DFT results

| compound | symmetry | system | method | remark | result | experiment |
|---|---|---|---|---|---|---|
| 4H hexagonal metallic silver | - | (0001) facet, 11.9 Å thin film | RPBE | - | WF 4.29 eV | Ag (Fm-3m): work function 4.26 eV (flagged relatively uncertain, photoemission) |
| La3YAl8 | P-4m2, tetragonal | - | LDA | doubtful: it includes the strain energy of another functional's geometry | E_f -0.50 eV atom⁻¹ | - |
| Li2VAlO4 | Pmmn | neutral Li vacancy, 32-atom cell, from the pure elements | r2SCAN+rVV10 | - | E_form 2.18 eV | - |
| Ti2Ag | - | thin (001)-oriented layer, ca. 12 Å thick, outermost titanium exchanged for hafnium | r²SCAN | - | WF 4.14 eV | - |
| RbLaS2 | R-3m, rhombohedral | Lu-for-La substitution (LuLa), sublattice concentration 1/7 | PBEsol | - | substitutional energy 0.39 eV | - |
| ordered Mg0.75Zn0.25O | Pm-3m, cubic | - | RPBE | - | E_f -2.27 eV atom⁻¹ | - |
| HfSnSi2O8 | Immm, orthorhombic | - | MACE-MPA-0+D3(BJ) (machine-learned potential) | - | modulus of rigidity (Hill average) 130.8 GPa; aggregate Young's modulus Y (VRH) 331.3 GPa; maximum phonon frequency at Γ (simulation cell) 864.2 cm^-1; Poisson's ratio (Hill) 0.266; vL (polycrystal) 7.871 km/s; vt (polycrystal) 4.444 km/s | - |
| Rh2S3 | R-3c | (0001) surface, 10.6 Å film | HSEsol | - | computed Eg 1.04 eV | bulk Rh2S3 (orthorhombic, Pbcn): band gap 0.8 eV (thermal gap) |
| Sn3SSe5 | Cm, monoclinic | freestanding sheet, 1 layer thick | LDA | doubtful | IP 6.20 eV | - |
| Hf2TiS6 | C2/m, monoclinic | - | PBE+D3(BJ) | - | E_f -1.59 eV atom⁻¹ | - |
| ordered Hf0.5Ti0.5O2 | P-421m, tetragonal | (100) facet, 9.4 Å thin film | LDA | doubtful: it includes the strain energy of another functional's geometry | surface energy σ 1.27 J m⁻² | - |
| Li3Sb (trilithium antimonide) | Fm-3m, cubic | - | PBE | - | mean atomic volume 17.6 Å3/atom | volume 17.75 Å³/atom (diffraction) |
| NbW2Si6 | C2/m, monoclinic | (001) facet, 9.0 Å thin film | PBEsol | - | WF 4.31 eV | - |
| PdAuCu2Sn2 | I4mm, tetragonal | - | PET-OMAD-S (machine-learned potential) | - | compression modulus 113 GPa | - |
| Pt3PdSi2 | C222 | - | PBE | - | DOS near EF (about ±0.4 eV) 0.319 states/eV per atom | - |
| Ba4SO3 | Pm-3m, cubic | - | PBEsol | doubtful: the cell and its end members may not have kept one structure | energy of mixing ΔE_mix (reference states: BaO and BaS, both in space group Fm-3m) 192.9 meV/atom | - |
| BaPbHf2O6 | I4mm, tetragonal | - | SevenNet-l3i5 (machine-learned potential) | - | maximum phonon frequency at Γ (simulation cell) 780.1 cm^-1 | - |
| Na4AgCl5 | Immm, orthorhombic | - | PET-OMat-S (machine-learned potential) | - | mean atomic volume 22.9 Å3/atom | - |
| SnGeO4 | I-4m2 | (100) surface, 3.9 Å film | AM05 | doubtful: it includes the strain energy of another functional's geometry | surface energy σ 0.69 J m⁻² | - |
| orthorhombic nickel monosilicide | Pnma, orthorhombic | (001) facet, 8.3 Å thin film | PBEsol | - | DOS near EF (about ±0.2 eV) 0.497 states/eV per atom | - |
| ordered Sn0.1Si0.4Ge0.5 | Cm, monoclinic | neutral Ge vacancy (VGe) (next to 4 Si), 30-atom cell, chemical potentials of the pure elements | PBEsol | doubtful | E_form 1.83 eV | - |
| WP (tungsten monophosphide) | I41md, tetragonal | (110) facet, 6.8 Å thin film | PBEsol | - | WF 4.49 eV | - |
| GeO2 (germanium(IV) oxide) | I41/amd, tetragonal | (001) facet, 13.7 Å thin film | rigid-ion Morse (force field) | - | surface energy σ 1.64 J m⁻² | - |
| Fe6AlAsN2 | I-42m, tetragonal | - | HSEsol | - | computed Eg 0.00 eV | - |